Simulation summary

Measurements on bulk InS (orthorhombic, Pnnm) find a smallest direct gap of 2.58 eV (single crystal, 10 K, optical absorption). Calculations on an orthorhombic InS(001) slab (5.9 Å film) with LDA yield a computed lowest direct band-gap energy E_dir of 0.918 eV.
Experiment gives NaAlO2 (orthorhombic, Pna21) a density of 2.754 g/cm³. Calculations on tetragonal sodium aluminum oxide (NaAlO2) in #92 with PBEsol yield a ρ of 2.703 g/cm³, an average nearest-neighbor distance ⟨dNN⟩ of 1.896 Å, an a of 5.342 Å, a c-axis lattice parameter of 7.060 Å and an average distance between Na and its 4 nearest neighbours of 2.339 Å.
Calculations on triclinic Zr4TaNbW2C8 in #2 with PBEsol yield an average volume per atom of 12 Å³ per atom.
With LDA, we obtain for an ultrathin sheet of ordered Sn0.75Ge0.25O (remark: doubtful) a valence band maximum below the vacuum level of 5.6 eV.
Experimentally, ZrAg (P4/nmm) has a volume of 19.85 Å³/atom (diffraction). Calculations on B11 ZrAg in #129 with PET-MAD-S 1.6 (machine-learned potential) yield an average volume per atom of 20 Å³ per atom.
With PBEsol, we obtain for tetragonal barium lead titanium oxide (BaPbTi2O6) in #107 an a of 5.556 Å and a c-axis lattice parameter of 8.221 Å.
Calculations on S_Se^0 (site 3 of 3) in trigonal In3GaSe3S in #156 (32-atom cell, from the pure elements) with PET-OMat-S+D3(BJ) (machine-learned potential) yield an energy of formation of -0.3 eV.
With PBE, we obtain for a MnP-type NiSi(001) slab (5.5 Å film) a density of states within about 0.2 eV of the Fermi energy of 0.619 states/eV per atom.
Calculations on KAgAlF5 in Pmmm with PBEsol yield a formation energy per atom of -2.7 eV atom⁻¹.
Calculations on a rutile MoO2(100) slab in #136 (11.7 Å film) with PBE yield a surface energy per unit area of 1.2 J m-2.
Calculations on an ultrathin sheet of monoclinic CdZnCl2Br2 in #8 (1 layer) with r2SCAN+D3(BJ) yield a directionally averaged hole effective mass (harmonic mean) of 0.893 mₑ.
With PBEsol, we obtain for a L12 Fe3Pt(111) slab in #221 (8.5 Å film) an average nearest-neighbor distance ⟨dNN⟩ of 2.566 Å, a geometric slab thickness excluding atomic radii of 6.367 Å and a minimum distance between any two atoms of 2.540 Å.
With PBEsol, we obtain for S substituting for N (next to 4 Y) in Y2CN3Br in Cmmm (1 in 12) (remark: doubtful) a cell spin magnetic moment of 0.259 Bohr magnetons and a maximum atom-resolved spin moment of 0.036 Bohr magnetons.
Calculations on the (100) surface plane of tetragonal yttrium iron silicide (YFe2Si2) in #139 (5.9 Å film) with PBE (remark: doubtful) yield a workfunction of 4.3 eV.
With r2SCAN, we obtain for the (010) surface of CdV2O6 in C2/m (7.2 Å film) an average nearest-neighbor distance ⟨dNN⟩ of 1.744 Å, a geometric slab thickness excluding atomic radii of 6.035 Å and a minimum distance between any two atoms of 1.637 Å.
Calculations on an orthorhombic ordered Sn0.25Si0.75(100) slab in #31 (8.1 Å film, hydrogen-capped) with r2SCAN yield an EA of 3.5 eV.
With PBE, we obtain for PdNiGe2 in Pmn21 (remark: doubtful: it includes the strain energy of another functional's geometry) a formation energy per atom of -0.3 eV atom⁻¹.
Calculations on orthorhombic ordered PtGe0.5Si0.5 in #26 with PET-MAD-S 1.6 (machine-learned potential) (remark: without LO-TO splitting) yield an ω_max(Γ) of 360 cm-1.
With PBEsol+D3(BJ), we obtain for a beta-Si3N4(0001) slab (7.3 Å film) a valence band maximum below the vacuum level of 5.8 eV.
With PBEsol, we obtain for tetragonal Ga4Al4PNSb6 in #121 a formation energy per atom of 0.0 eV atom⁻¹.
Calculations on cubic ZrV3 intermetallic in #225 with PBE yield an average volume per atom of 16 Å³ per atom.
With PET-OMat-S (machine-learned potential), we obtain for a trigonal PbGeCSi(11-20) slab in #156 (3.8 Å film) a surface energy per unit area of 0.6 J m-2.
With r2SCAN, we obtain for the (010) surface plane of orthorhombic silver copper sulfide (AgCuS) in #63 (13.5 Å film) (remark: doubtful: it includes the strain energy of another functional's geometry) a surface energy per unit area of 0.5 J m-2.
With PBEsol, we obtain for a trigonal ordered Cd0.5Zn0.5Se(11-20) slab in #156 (8.3 Å film) an average nearest-neighbor distance ⟨dNN⟩ of 2.451 Å, a geometric slab thickness excluding atomic radii of 6.896 Å and a minimum distance between any two atoms of 2.372 Å.